Q: What does PET-OMAD-S (machine-learned potential) give for B20 CoGe (space group P213)?
A: The arithmetic mean of the Voigt and Reuss shear moduli is 82.63 GPa, the modulus of elasticity (Hill average) is 213.9 GPa, the elastic tensor component C11 is 266.1 GPa, the elastic tensor component C12 is 127.4 GPa, the elastic tensor component C44 is 92.85 GPa and the νH is 0.295.

Q: What does PET-OMat-S (machine-learned potential) give for MgAg2In (space group Fm-3m) (on the lattice of MgAg2Cd)?
A: The arithmetic mean of the Voigt and Reuss shear moduli is 17.66 GPa, the modulus of elasticity (Hill average) is 49.10 GPa, the elastic tensor component C11 is 78.87 GPa, the elastic tensor component C12 is 72.42 GPa, the elastic tensor component C44 is 44.60 GPa and the νH is 0.390.

Task: estimate the PET-OMat-S (machine-learned potential) result for Sr2MnCoO6 (space group P4/mmm, tetragonal).
Answer: arithmetic mean of the Voigt and Reuss shear moduli 69.00 GPa, modulus of elasticity (Hill average) 174.2 GPa, elastic tensor component C11 191.0 GPa, elastic tensor component C12 89.15 GPa, elastic tensor component C13 90.72 GPa and elastic tensor component C33 175.2 GPa

Q: What does GGA-PBEsol give for wurtzite CdSe (space group P63mc)?
A: The arithmetic mean of the Voigt and Reuss shear moduli is 14.80 GPa, the modulus of elasticity (Hill average) is 40.57 GPa, the elastic tensor component C11 is 73.18 GPa, the elastic tensor component C12 is 44.78 GPa and the elastic tensor component C13 is 38.28 GPa.
In experiments on it, the shear modulus is 15.3 GPa, the Young's modulus is 42 GPa, the C11 is 74 GPa (hexagonal, class 6mm), the C12 is 46.1 GPa and the C13 is 39.3 GPa (hexagonal, single crystal, constant electric field).

Task: estimate the r²SCAN result for zincblende AlP.
Answer: arithmetic mean of the Voigt and Reuss shear moduli 52.15 GPa, modulus of elasticity (Hill average) 131.4 GPa, elastic tensor component C11 138.2 GPa, elastic tensor component C12 67.43 GPa and elastic tensor component C44 67.62 GPa

Q: What does EAM (force field) give for Fe2PtNi5 (space group Pmmm)?
A: The arithmetic mean of the Voigt and Reuss shear moduli is 63.23 GPa, the modulus of elasticity (Hill average) is 169.3 GPa, the νH is 0.339, the polycrystalline longitudinal sound velocity is 4.846 km/s, the polycrystalline transverse sound velocity is 2.394 km/s and the Debye temperature derived from elastic moduli is 356.6 K.

Task: estimate the GGA-PBEsol result for β-Mg3As2 (space group P-3m1).
Answer: arithmetic mean of the Voigt and Reuss shear moduli 26.00 GPa, modulus of elasticity (Hill average) 67.68 GPa, elastic tensor component C11 101.7 GPa, elastic tensor component C12 48.65 GPa and elastic tensor component C13 29.82 GPa

Task: estimate the SevenNet-0 (machine-learned potential) result for Fe2Co3PtNi6 (space group Pm, monoclinic).
Answer: arithmetic mean of the Voigt and Reuss shear moduli 56.77 GPa, modulus of elasticity (Hill average) 156.0 GPa, νH 0.374, polycrystalline longitudinal sound velocity 5.253 km/s, polycrystalline transverse sound velocity 2.358 km/s and Debye temperature derived from elastic moduli 352.6 K

Q: What does SevenNet-0 (machine-learned potential) give for Al3BSb2As2 (space group Pmm2)?
A: The arithmetic mean of the Voigt and Reuss shear moduli is 25.85 GPa and the modulus of elasticity (Hill average) is 68.76 GPa.

Q: What does PET-OMAD-S (machine-learned potential) give for AgSe3 (space group P4/mmm)?
A: The arithmetic mean of the Voigt and Reuss shear moduli is 10.58 GPa, the modulus of elasticity (Hill average) is 29.43 GPa, the elastic tensor component C11 is 152.6 GPa, the elastic tensor component C12 is 56.41 GPa, the elastic tensor component C13 is 19.70 GPa and the elastic tensor component C33 is 33.02 GPa.

Task: estimate the MACE-MPA-0 (machine-learned potential) result for ordered InGa0.5Al0.5S3 (space group R3, rhombohedral).
Answer: arithmetic mean of the Voigt and Reuss shear moduli 24.78 GPa, modulus of elasticity (Hill average) 67.35 GPa, elastic tensor component C11 124.7 GPa, elastic tensor component C12 73.22 GPa, elastic tensor component C13 49.11 GPa and elastic tensor component C33 126.2 GPa

Task: estimate the GGA-PBEsol result for perovskite BaSnO3.
Answer: arithmetic mean of the Voigt and Reuss shear moduli 92.38 GPa, modulus of elasticity (Hill average) 221.8 GPa, elastic tensor component C11 243.5 GPa, elastic tensor component C12 63.33 GPa and elastic tensor component C44 93.93 GPa
Experimentally, BaSnO3 (Pm-3m) has a shear modulus of 99.9 GPa (ceramic, 298 K, 95% dense) and a Young's modulus of 244 GPa (cubic, ceramic).

Task: estimate the rigid-ion Morse (force field) result for ZnCr2O4 (space group I41/amd, tetragonal) (remark: doubtful).
Answer: arithmetic mean of the Voigt and Reuss shear moduli 78.74 GPa, modulus of elasticity (Hill average) 208.4 GPa, νH 0.324, polycrystalline longitudinal sound velocity 7.546 km/s, polycrystalline transverse sound velocity 3.854 km/s and Debye temperature derived from elastic moduli 588.1 K

Q: What does PET-OMat-S (machine-learned potential) give for Ba2CeWS6 (space group P4/mmm, tetragonal)?
A: The arithmetic mean of the Voigt and Reuss shear moduli is 27.00 GPa, the modulus of elasticity (Hill average) is 70.64 GPa, the elastic tensor component C11 is 111.3 GPa, the elastic tensor component C12 is 34.91 GPa, the elastic tensor component C13 is 32.11 GPa and the elastic tensor component C33 is 132.0 GPa.

Q: What does GGA-PBE give for YScAl2O6 (space group P21/c)?
A: The arithmetic mean of the Voigt and Reuss shear moduli is 60.42 GPa and the modulus of elasticity (Hill average) is 158.0 GPa.

Task: estimate the r²SCAN result for CsI (space group Fm-3m).
Answer: arithmetic mean of the Voigt and Reuss shear moduli 4.36 GPa, modulus of elasticity (Hill average) 11.33 GPa, elastic tensor component C11 23.86 GPa, elastic tensor component C12 2.31 GPa and elastic tensor component C44 2.12 GPa
In experiments on CsI (Pm-3m), the shear modulus is 7.2 GPa. In experiments on CsI (cubic, Pm-3m), the Young's modulus is 18 GPa (polycrystal, 293 K).

Q: What does MACE-MPA-0 (machine-learned potential) give for Cd3Ga2O6 (space group R3m, rhombohedral)?
A: The arithmetic mean of the Voigt and Reuss shear moduli is 20.00 GPa, the modulus of elasticity (Hill average) is 56.90 GPa, the elastic tensor component C11 is 138.5 GPa, the elastic tensor component C12 is 113.7 GPa, the elastic tensor component C13 is 93.54 GPa and the elastic tensor component C33 is 239.8 GPa.

Task: estimate the r²SCAN result for ScGaO3 (space group R32, rhombohedral).
Answer: arithmetic mean of the Voigt and Reuss shear moduli 90.10 GPa, modulus of elasticity (Hill average) 236.3 GPa, elastic tensor component C11 356.8 GPa, elastic tensor component C12 166.5 GPa and elastic tensor component C13 134.4 GPa

Q: What does MACE-MPA-0 (machine-learned potential) give for SrPd2Ga2 (space group I4/mmm, tetragonal)?
A: The arithmetic mean of the Voigt and Reuss shear moduli is 21.60 GPa, the modulus of elasticity (Hill average) is 57.61 GPa, the elastic tensor component C11 is 93.52 GPa, the elastic tensor component C12 is 29.16 GPa, the elastic tensor component C13 is 48.31 GPa and the elastic tensor component C33 is 80.62 GPa.

Q: What does PET-OMat-S (machine-learned potential) give for Ru4GeSi3 (space group R3)?
A: The arithmetic mean of the Voigt and Reuss shear moduli is 82.77 GPa, the modulus of elasticity (Hill average) is 216.3 GPa, the elastic tensor component C11 is 319.9 GPa, the elastic tensor component C12 is 133.0 GPa, the elastic tensor component C13 is 109.7 GPa and the elastic tensor component C33 is 335.0 GPa.

Task: estimate the LDA result for Cs2NaAlF6 (space group Fm-3m, cubic).
Answer: arithmetic mean of the Voigt and Reuss shear moduli 24.12 GPa, modulus of elasticity (Hill average) 63.12 GPa, elastic tensor component C11 75.90 GPa, elastic tensor component C12 44.41 GPa and elastic tensor component C44 32.11 GPa

Q: What does MACE-MPA-0 (machine-learned potential) give for CsPt2S3 (space group R-3m, rhombohedral)?
A: The arithmetic mean of the Voigt and Reuss shear moduli is 15.75 GPa, the modulus of elasticity (Hill average) is 40.96 GPa, the elastic tensor component C11 is 76.61 GPa, the elastic tensor component C12 is 23.73 GPa, the elastic tensor component C13 is 17.59 GPa and the elastic tensor component C33 is 46.77 GPa.

Task: estimate the PET-OMat-S (machine-learned potential) result for ordered ZnSe0.5Te0.5 (space group P3m1, trigonal).
Answer: arithmetic mean of the Voigt and Reuss shear moduli 22.56 GPa, modulus of elasticity (Hill average) 58.28 GPa, elastic tensor component C11 79.09 GPa, elastic tensor component C12 35.64 GPa, elastic tensor component C13 23.86 GPa and elastic tensor component C33 94.58 GPa

Q: What does PET-OMat-S (machine-learned potential) give for ordered Ta0.75Nb0.25O2 (space group P2/m, monoclinic)?
A: The arithmetic mean of the Voigt and Reuss shear moduli is 100.5 GPa, the modulus of elasticity (Hill average) is 263.9 GPa, the νH is 0.313, the polycrystalline longitudinal sound velocity is 6.498 km/s, the polycrystalline transverse sound velocity is 3.388 km/s and the Debye temperature derived from elastic moduli is 492.0 K.